{"formula": "Ga3P2As", "sg": "P3m1", "xc": "LDA", "bulk modulus [GPa]": 85}
{"formula": "tetragonal Al₂PAs", "sg": "P4̄m2", "xc": "GFN1-xTB (tight binding)", "bulk modulus [GPa]": 69}
{"formula": "orthorhombic Sn₃Ge₃Pb₄", "sg": "Imm2", "xc": "GGA-PBE", "bulk modulus [GPa]": 33}
{"formula": "IrCuAl5", "sg": "Cm", "xc": "SevenNet-l3i5 (machine-learned potential)", "bulk modulus [GPa]": 117}
{"formula": "chalcopyrite-type ZnSiP₂", "lab value": "bulk modulus = 97.5 GPa (powder)", "xc": "CHGNet 0.3.0 (machine-learned potential)", "bulk modulus [GPa]": 54}
{"formula": "monoclinic Ge₂Si₃O₁₀", "sg": "C2", "xc": "rigid-ion Morse (force field)", "bulk modulus [GPa]": 64}
{"formula": "monoclinic Hf₃NbC₂N₂", "sg": "Cm", "xc": "PET-MAD-S 1.6 (machine-learned potential)", "bulk modulus [GPa]": 224}
{"formula": "trigonal Cs₂BaZrS₄", "sg": "P3̄m1", "xc": "PET-OMat-S (machine-learned potential)", "bulk modulus [GPa]": 26}
{"formula": "TaAs", "sg": "Fm-3m", "xc": "optB88-vdW", "bulk modulus [GPa]": 151}
{"formula": "tetragonal Sr₂AlNbO₆", "sg": "P4/mmm", "xc": "SevenNet-l3i5 (machine-learned potential)", "bulk modulus [GPa]": 162}
{"formula": "IrNi5Cu2Al8", "sg": "Cmmm", "xc": "SevenNet-l3i5 (machine-learned potential)", "bulk modulus [GPa]": 157}
{"formula": "CsRbCl2", "sg": "P4/mmm", "xc": "GGA-PBE", "bulk modulus [GPa]": 16}
{"formula": "monoclinic HfTi₂NiSi₄", "sg": "Pm", "xc": "PET-OMat-S (machine-learned potential)", "bulk modulus [GPa]": 116}
{"formula": "ZrNbCN", "sg": "Pmm2", "xc": "PET-OMat-S (machine-learned potential)", "bulk modulus [GPa]": 224}
{"formula": "Ba3Au2O6", "sg": "I4/mmm", "xc": "GGA-PBEsol", "bulk modulus [GPa]": 103}
{"formula": "tetragonal InAl₂Sb₃", "sg": "I4̄m2", "xc": "LDA", "bulk modulus [GPa]": 53}
{"formula": "rhombohedral Hg₆SSe₅", "sg": "R3", "case": "in the unit cell of Cd₆SSe₅", "xc": "SevenNet-l3i5 (machine-learned potential)", "bulk modulus [GPa]": 49}
{"formula": "cubic Mn₈CN", "sg": "Fm3̄m", "xc": "MACE-MPA-0 (machine-learned potential)", "bulk modulus [GPa]": 145}
{"formula": "NaCl-type SnSe", "lab value": "SnSe (alpha-SnSe, GeS type, orthorhombic Pnma): bulk modulus = 31.1 GPa (synchrotron powder XRD in DAC)", "xc": "GGA-PBE", "bulk modulus [GPa]": 48}
{"formula": "orthorhombic Al₃BN₂As₂", "sg": "Pmm2", "xc": "SevenNet-0 (machine-learned potential)", "remark": "doubtful: it relaxed to a cell whose proportions differ from the given one's by over 8%", "bulk modulus [GPa]": 116}
{"formula": "tetragonal PbCrO₂", "sg": "P4/mmm", "xc": "PET-OMat-S (machine-learned potential)", "bulk modulus [GPa]": 108}
{"formula": "tetragonal Zr₂CN", "sg": "P4/mmm", "xc": "LDA", "bulk modulus [GPa]": 266}
{"formula": "HgZn5S4Se2", "sg": "Cm", "xc": "Stillinger-Weber (force field)", "bulk modulus [GPa]": 80}
{"formula": "wurtzite GaP", "sg": "P6₃mc", "lab value": "GaP (F-43m): bulk modulus = 91.43 GPa", "xc": "PBEsol+D3(BJ)", "bulk modulus [GPa]": 86}